tetragonal MnCoN<sub>2</sub> in P-4m2, #115 (4 + 4 superlattice) was studied in optB86b-vdW, where its calculated band gap equals 0.00 eV. monoclinic K<sub>4</sub>ZnCdPbSn in Cm, #8 was studied in r2SCAN meta-GGA, where its calculated band gap equals 0.26 eV. Within DFT-LDA, orthorhombic Hf<sub>2</sub>TiN in Cmmm, #65 is found to have a calculated band gap of 0.00 eV. Within vdW-DF3-opt1, tetragonal NbGeO<sub>4</sub> in P-42<sub>1</sub>m, #113 (2 + 2 superlattice) is found to have a calculated band gap of 0.00 eV. Pb4SSeTe2 in R-3m, #166 was studied in HSE06 hybrid DFT, where its calculated band gap equals 1.00 eV. Within DFT (PBEsol), delafossite CuGaO2 in R-3m is found to have a calculated band gap of 0.93 eV. When it is measured, the band gap is 2.55 eV (powder, optical absorption). tetragonal GdTi<sub>2</sub>Ir<sub>2</sub> in I4/mmm, #139 was studied in PBEsol+DMFT (remark: 4f levels left out), where its calculated band gap equals 0.00 eV. Within SCAN, tetragonal RuIn<sub>2</sub> in P4/mmm, #123 is found to have a calculated band gap of 0.00 eV. Within BEEF-vdW, orthorhombic MnRh<sub>5</sub> in Cmmm, #65 is found to have a calculated band gap of 0.00 eV. Within MVS, tetragonal Ga<sub>4</sub>PN<sub>2</sub>Sb in I-4, #82 is found to have a calculated band gap of 1.18 eV. monoclinic AlGaRe$_{2}$Si$_{2}$ in P2$_{1}$/m ((2+2) SL) was studied in r2SCAN meta-GGA, where its calculated band gap equals 0.49 eV. Within HSEsol, cubic HfPd<sub>3</sub> in Pm-3m, #221 is found to have a calculated band gap of 0.00 eV. Within r2SCAN meta-GGA, LaCuAuGaGe in Imm2 (1 + 1 superlattice) is found to have a calculated band gap of 0.00 eV. Within HSE06 hybrid DFT, cubic MnVFeSi in F-43m, #216 (1 + 1 superlattice) (remark: not the ground state; doubtful) is found to have a calculated band gap of 0.00 eV. Within HSE06 hybrid DFT, monoclinic Hf<sub>4</sub>V in C2/m, #12 is found to have a calculated band gap of 0.00 eV. Within vdW-DF-cx, a sheet of LaFI2 (two layers, turned 180°, I over F) is found to have a calculated band gap of 2.63 eV.